1. C4H14Cl2NO8Sm (P21): HSE06 (remark: 4f levels left out) calculated direct band gap 6.49 eV
2. Janus SnSeS (P3m1): HSE06 calculated direct band gap 2.19 eV, calculated band gap including spin-orbit coupling 1.48 eV, calculated smallest direct gap including spin–orbit coupling (SOC) 2.06 eV; vs measured: SnSeS (alloy, P-3m1): band gap 1.59 eV (nanostructure, diffuse reflectance)
3. LiCaYS₃ (C2/m): HSE06 calculated direct band gap 2.69 eV, calculated band gap including spin-orbit coupling 2.45 eV
4. NaMnZr₂F₁₁ (C2/m): HSE06 calculated direct band gap 5.58 eV
5. K₄BaV₂S₈ (Ibam): r²SCAN+rVV10 calculated direct band gap 1.80 eV
6. MnAl2Te4 (I-42m): HSE06 calculated direct band gap 2.18 eV, calculated band gap including spin-orbit coupling 1.81 eV
7. MgAgAs-type LuAuSn: HSE06 calculated direct band gap 1.34 eV, calculated band gap including spin-orbit coupling 0.00 eV
8. Nd₃BiO₄Cl₄ (Pmm2): HSE06 (remark: 4f levels left out) calculated direct band gap 5.02 eV
9. FrYZnPo₃ (Cmcm): r²SCAN+rVV10 calculated direct band gap 1.19 eV, calculated band gap including spin-orbit coupling 0.48 eV, calculated smallest direct gap including spin–orbit coupling (SOC) 0.48 eV
10. LiNb₈O₁₄ (Pbam): HSE06 calculated direct band gap 0.24 eV
11. ZnCr₂O₇ (P2₁): HSE06 calculated direct band gap 3.84 eV, calculated band gap including spin-orbit coupling 3.73 eV
12. CeCdPa₂O₈ (I4̄m2): r2SCAN calculated direct band gap 2.04 eV, calculated band gap including spin-orbit coupling 1.94 eV
13. C10H12La2O16 (P21/c): HSE06 calculated direct band gap 5.55 eV, calculated band gap including spin-orbit coupling 5.53 eV
14. NiP₂TeO₉ (Pnma): HSE06 calculated direct band gap 3.23 eV, calculated band gap including spin-orbit coupling 3.20 eV
15. ordered Ba₃Sb₀.₅P₁.₅ (P2₁/m): HSE06 calculated direct band gap 1.09 eV, calculated band gap including spin-orbit coupling 1.05 eV, calculated smallest direct gap including spin–orbit coupling (SOC) 1.05 eV
16. K₂CaMgAs₂ (P4̄m2): HSE06 calculated direct band gap 2.03 eV, calculated band gap including spin-orbit coupling 1.91 eV
17. Sr₂NI (R3̄m): HSE06 calculated direct band gap 2.84 eV, calculated band gap including spin-orbit coupling 2.83 eV, calculated smallest direct gap including spin–orbit coupling (SOC) 2.83 eV
18. rutile-type ZrO₂: HSE06 calculated direct band gap 5.23 eV, calculated band gap including spin-orbit coupling 5.21 eV; vs measured: ZrO2 (P21/c): band gap 5.5 eV; ZrO2 (monoclinic, P21/c): smallest direct gap 5.3 eV (electron energy loss spectroscopy)
19. NaNdO₂ (I4₁/amd): HSE06 (remark: 4f levels left out) calculated direct band gap 4.97 eV
20. LiInP₂Se₆ (C2): HSE06 calculated direct band gap 2.31 eV, calculated band gap including spin-orbit coupling 2.01 eV
21. Sr₂ScRuO₆ (C2/m): HSE06 calculated direct band gap 2.29 eV
22. CaZrN2 (R-3m): HSE06 calculated direct band gap 2.13 eV, calculated band gap including spin-orbit coupling 1.38 eV
23. Li₄P₂O₇ (P1̄): GW (G0W0@r²SCAN) calculated direct band gap 9.65 eV, quasiparticle weight at the valence band maximum 0.82, Z_CBM 0.88
24. Ba₂Sr₂BiSbO (I4mm): GW (G0W0@r²SCAN) calculated direct band gap 1.42 eV, quasiparticle weight at the valence band maximum 0.76, Z_CBM 0.78, calculated band gap including spin-orbit coupling 1.01 eV, calculated smallest direct gap including spin–orbit coupling (SOC) 1.01 eV